{"formula": "Ba2MgB6O12", "sg": "R-3", "case": "at 300 K", "xc": "r2SCAN meta-GGA", "lattice thermal conductivity κ_L in the a direction [W m-1 K-1]": 2.9, "lattice thermal conductivity along the b axis [W m-1 K-1]": 2.9, "c-axis lattice thermal conductivity [W m-1 K-1]": 2.2}
{"formula": "InGaTe3", "sg": "Cc", "case": "hole-type charge carriers", "xc": "r²SCAN + spin-orbit coupling", "remark": "The undoped crystal's own electrons and holes change the coefficient by 10 μV/K or more up to 10¹⁸ per cm³ at 900 K, and the second set's often at heavier doping and lower temperature too. Those values hang on the gap, and on giving electrons and holes the same relaxation time. r2SCAN usually makes a gap too narrow. HSE06 gives these bands a gap of 1.18 eV", "S (600 K, doping 1e+18 cm⁻³) [μV K⁻¹]": 506, "S (600 K, doping 1e+19 cm⁻³) [μV K⁻¹]": 314, "S (600 K, doping 1e+20 cm⁻³) [μV K⁻¹]": 156, "S (600 K, doping 1e+21 cm⁻³) [μV K⁻¹]": 64}
{"formula": "ZnCrN2", "sg": "Pna21", "case": "at 300 K", "xc": "r2SCAN meta-GGA", "κ_ph [W m-1 K-1]": 32, "phonon thermal conductivity of the isotopically pure crystal [W m-1 K-1]": 33, "phonon thermal conductivity κ_ph in grains of size 100 nm [W m-1 K-1]": 11, "lattice component of thermal diffusivity [mm²/s]": 11, "volumetric heat capacity at constant volume [MJ/(m³ K)]": 2.76, "heat-capacity-weighted relative anharmonic linewidth (% of phonon frequency)": 1.2}
{"formula": "YAgMgTe3", "sg": "P21/m", "xc": "r²SCAN + spin-orbit coupling", "remark": "The undoped crystal's own electrons and holes change the coefficient by 10 μV/K or more up to 10¹⁸ per cm³ at 600 K and up to 10¹⁹ at 900 K, and the second set's often at heavier doping and lower temperature too. Those values, of which some even have their sign reversed, hang on the gap, and on giving electrons and holes the same relaxation time. r2SCAN usually makes a gap too narrow. HSE06 gives these bands a gap of 0.89 eV", "undoped Seebeck coefficient along the third-best conducting direction at room temperature [μV K⁻¹]": 520, "undoped Seebeck coefficient along the third-best conducting direction at 600 K [μV K⁻¹]": 317, "undoped Seebeck coefficient along the third-best conducting direction at 900 K [μV K⁻¹]": 262}
{"formula": "orthorhombic zinc silicon nitride", "sg": "Pna21", "case": "electron transport", "xc": "HSE06 + spin-orbit coupling", "S (900 K, doping 1e+18 cm⁻³) [μV K⁻¹]": -502, "S (900 K, doping 1e+19 cm⁻³) [μV K⁻¹]": -307, "S (900 K, doping 1e+20 cm⁻³) [μV K⁻¹]": -132}
{"formula": "In4S3", "sg": "Pnnm", "case": "at 300 K", "xc": "r²SCAN+rVV10", "lattice thermal conductivity κ_L in the a direction [W m-1 K-1]": 0.67, "lattice thermal conductivity along the b axis [W m-1 K-1]": 0.60, "c-axis lattice thermal conductivity [W m-1 K-1]": 1.3}
{"formula": "BiMgO(PO4)", "sg": "P21/c", "xc": "HSE06 hybrid DFT", "electronic contribution to the dielectric constant": 3.38, "refraction index": 1.84, "birefringence magnitude": 0.098, "below-bandgap Fresnel reflectance": 0.087, "electronic polarizability [Å³ per formula unit]": 10.7}
{"formula": "β-K2SO4-type rubidium tetrabromozincate", "experiment": "Rb2ZnBr4 (Pna21): volume = 35.64 Å³/atom (diffraction)", "xc": "r²SCAN+rVV10", "volume [Å^3/atom]": 34}
{"formula": "CuMg2GaS4", "sg": "I-42m", "xc": "r2SCAN meta-GGA", "remark": "signs depend on the cell's orientation", "piezoelectric coefficient d14 [pC/N]": -7.8, "piezoelectric coefficient d36 [pC/N]": -4.4}
{"formula": "TaON", "sg": "C2/m", "case": "electrons", "xc": "HSE06 + spin-orbit coupling", "maximum S²σ/τ at room temperature [×10¹⁰ W/(m K² s)]": 12, "maximum S²σ/τ at 600 K [×10¹⁰ W/(m K² s)]": 31, "maximum S²σ/τ at 900 K [×10¹⁰ W/(m K² s)]": 47}
{"formula": "CuMgO2", "sg": "Cmme", "case": "at 600 K", "xc": "r2SCAN meta-GGA", "phonon frequency at 50% of cumulative κ_lat (grain size 100 nm) [cm⁻¹]": 136, "phonon frequency at 90% of cumulative κ_lat (grain size 100 nm) [cm⁻¹]": 351}
{"formula": "KGdGeS4", "sg": "P21", "xc": "r²SCAN+rVV10", "single-axis rms displacement u_rms (K, 298 K) [Å]": 0.164, "single-axis rms displacement u_rms (Gd, 298 K) [Å]": 0.104, "single-axis rms displacement u_rms (Ge, 298 K) [Å]": 0.102, "single-axis rms displacement u_rms (S, 298 K) [Å]": 0.117}
{"formula": "Al5C3N", "sg": "P63mc", "case": "electrons", "xc": "HSE06 + spin-orbit coupling", "S (900 K, doping 1e+18 cm⁻³) [μV K⁻¹]": -628, "S (900 K, doping 1e+19 cm⁻³) [μV K⁻¹]": -430, "S (900 K, doping 1e+20 cm⁻³) [μV K⁻¹]": -238, "S (900 K, doping 1e+21 cm⁻³) [μV K⁻¹]": -73}
{"formula": "BaSrMgAsP", "sg": "Cmc21", "xc": "r²SCAN+rVV10 and r²SCAN", "peak center of the strongest Raman line [cm⁻¹]": 290, "area fraction of the most intense Raman line in per cent": 16, "Raman efficiency of the strongest peak [×10⁻⁹ per cm per sr]": 460, "total Raman efficiency S_tot [×10⁻⁹ per cm per sr]": 2800, "mean optical dielectric constant": 7.48}
{"formula": "Heusler Fe2MnSi", "case": "Fe 2p photoelectron line, reference: LaFePO, in space group 129", "xc": "r2SCAN meta-GGA", "binding energy relative to the Fermi level [eV]": 706.88, "ΔBE [eV]": 0.08, "initial-state term of the binding energy shift ΔE_B [eV]": 0.02, "final-state screening contribution to the chemical shift [eV]": 0.06}
{"formula": "Y5Mo2O12", "sg": "Pmn21", "case": "at 600 K", "xc": "r²SCAN+U", "upper cut-off frequency enclosing 50% of the integrated spectral thermal conductivity κ(ω) [cm⁻¹]": 62, "upper cut-off frequency enclosing 90% of the integrated spectral thermal conductivity κ(ω) [cm⁻¹]": 195}